Simulation summary

Calculations on intermetallic Ag2CuIn in I4/mmm with HSE06 yield a min. optical phonon freq. at Γ (imag. as negative) of 80.28 1/cm.
With PBEsol, we obtain for intermetallic Ta2Nb2Ru in I4/mmm (remark: doubtful: it relaxed to a cell whose proportions differ from the given one's by over 8%) an electronic density of states near the Fermi level (within about 0.4 eV) of 0.623 states/eV per atom.
With HSE06, we obtain for intermetallic Rb2LiBi in Cmcm (biaxially strained by +2% in the (001) plane) a cell parameter a of 11.49 angstrom, a b of 9.104 angstrom, a c-axis length of 6.533 angstrom, a mass density of 3.761 g/cm^3, an average nearest-neighbour interatomic distance of 3.312 angstrom and a minimum first-shell distance around Bi of 2.767 angstrom.
Calculations on scandium indium aluminum nitride (Sc2InAlN4) in R3m with r2SCAN (remark: doubtful: two programs disagree under PBEsol) yield a birefringence Δn (ne − no) of -0.023.
Calculations on lithium indium disulfide (LiInS2) in P-4m2 with r2SCAN yield an enthalpy of formation of -1.14 eV/atom.
Calculations on ZnCdMg2Se3S in Cm with PBEsol+D3(BJ) (remark: doubtful: it includes the strain energy of another functional's geometry) yield an enthalpy of formation of -0.91 eV/atom.
With PBEsol, we obtain for intermetallic LiZrPtGa in F-43m (biaxially strained by +4.5% in the (001) plane) a computed band gap of 1.26 eV.
With HSE06, we obtain for HfTa3Ga4Sb4 in I4mm a cell volume per atom of 19.5 Å3/atom.
Calculations on antiperovskite Sr3SnO in Pm-3m with r2SCAN yield a Voigt-Reuss-Hill Poisson ratio ν_VRH of 0.181, a longitudinal wave speed cL in a polycrystal of 4.585 km s⁻¹, a shear sound speed (polycrystalline) of 2.861 km s⁻¹ and a Debye temperature (elastic) of 311.5 K.
Calculations on NaZnCdAlSe3S in P1 with PBEsol yield a cell volume per atom of 24.7 Å3/atom.
With PET-MAD-S 1.6 (machine-learned potential), we obtain for magnesium rhodium tin germanide (Mg4Rh2SnGe) in P-6m2 a min. optical phonon freq. at Γ (imag. as negative) of 78.50 1/cm.
Calculations on silver thallium bismuth chloride (Ag2TlBiCl6) in R3 with DD-PBE0 yield a computed Eg^dir of 4.770 eV.
With AK13, we obtain for Sr2As2O2Te3 in C2/m (remark: doubtful) an average high-frequency dielectric constant of 14.28 and a long-wavelength refractive index n∞ averaged over polarisation directions of 3.779.
With RPA@r2SCAN, we obtain for intermetallic Mg2ScAl in P4/mmm an enthalpy of formation of -0.20 eV/atom.
With PBEsol, we obtain for intermetallic Ru5Cu in P-62m an intrinsic resistivity at 300 K of 24.7 uOhm cm.
With MS1, we obtain for elemental tin (Sn) in I4/mmm a cell volume per atom of 37.3 Å3/atom. In the lab, Sn (I41/amd) shows a volume of 27.06 Å³/atom (298 K, diffraction).
With revTPSS, we obtain for intermetallic Mo2RuAl3 in P63/mmc (with the lattice vectors of Nb2RuAl3) an electronic density of states near the Fermi level (within about 0.4 eV) of 0.571 states/eV per atom.
Calculations on Zn2MgSe2Te in Imm2 with r2SCAN+rVV10 yield a cell volume per atom of 25.5 Å3/atom.
Calculations on TaVIr2 in I-4m2 with rMS-RPBEl yield a cell volume per atom of 14.7 Å3/atom.
Calculations on CsYIn2Cl6 in R3 with r2SCAN yield an enthalpy of formation of -1.90 eV/atom.
With PBEsol, we obtain for barium calcium tungsten oxide (BaCaW2O8) in I-4m2 an enthalpy of formation of -2.62 eV/atom.
Calculations on ZnCd4STe4 in R3m with PBEsol+D3(BJ) (remark: doubtful: it includes the strain energy of another functional's geometry) yield an enthalpy of formation of -0.31 eV/atom.
With vdW-DF2, we obtain for platinum oxide (Pt3O8) in R-3 an enthalpy of formation of -0.51 eV/atom.
With r2SCAN, we obtain for RhPt3Zn4 in P4/mmm (+3% shear strain between [100] and [001]) an average nearest-neighbour interatomic distance of 2.577 angstrom, a minimum first-shell distance around Zn of 2.569 angstrom and a longest Zn bond length in the first coordination shell of 3.086 angstrom.